First-principles data

MgZn5S2Se4 in Cm by HSE06 => calculated smallest direct gap 2.729 eV
orthorhombic Al₂GaN₃ in #71, uniaxially strained by -2.4% along [010] by LDA => calculated smallest direct gap 2.557 eV; vs experiment: Al2GaN3 (alloy, P63mc): band gap = 4.87 eV (film, optical transmittance and reflectance)
spinel Ti₂MgO₄, under biaxial strain of +1% in the (110) plane by PBEsol (remark: without LO-TO splitting) => maximum zone-center phonon frequency (no LO-TO splitting) 637 cm⁻¹
Ti4LiAg in P4/mmm by HISS => D(E) averaged from about 0.2 eV below to about 0.2 eV above E_F 0.366 states/eV per atom